First-principles data

At the DFT (PBEsol) level, RhCo₆Al [P6̄m2] shows a volume of 11.1 Å³ per atom.
At the DFT (PBEsol) level, NbCoNiAl [P4₂/mmc] shows a volume of 12.9 Å³ per atom.
At the rVV10 level, C₈H₂₄Al₂N₂ [P2₁/c] (remark: doubtful: two programs disagree under rVV10) shows a volume of 8.7 Å³ per atom. Experimentally, it has a volume of 9.71 Å³/atom (293 K, diffraction).
According to DFT (r2SCAN), Pb2Te5 [C2/m] has a volume of 38.3 Å³ per atom.
At the r2SCAN+rVV10 level, HfZr₂Ni₄Ge₄ [Immm] shows a volume of 14.8 Å³ per atom.
According to r2SCAN+D3(BJ), Ba₃GeAlSn₂ [Imm2] (uniaxial strain ∥ [100]: -3%) has a volume of 33.8 Å³ per atom.
At the MACE-MPA-0 (machine-learned potential) level, SnGa₄S₇ [Pc] (under biaxial strain of -2% in the (001) plane) shows a volume of 23.9 Å³ per atom. When unstrained SnGa4S7 (Pc) is measured, the volume is 22.91 Å³/atom (293 K, diffraction).
At the r2SCAN+rVV10 level, MnTe₂ [R3̄m] shows a volume of 26.7 Å³ per atom. In the lab, MnTe2 (Pa-3) shows a volume of 27.89 Å³/atom (diffraction).
According to DFT (PBEsol), Co₄Ni [Immm] (under biaxial strain of -1.6% in the (100) plane) has a volume of 10.1 Å³ per atom.
At the DFT (r2SCAN) level, As₉Se₄S₂ [P1̄] shows a volume of 23.0 Å³ per atom.
At the hybrid DFT (HSE06) level, Li₂BaSiSTeSe₂ [Cm] shows a volume of 26.0 Å³ per atom.
According to EAM (force field), Ni₂PtAl₃ [P3m1] (under biaxial strain of -0.5% in the (101̄0) plane) has a volume of 14.2 Å³ per atom.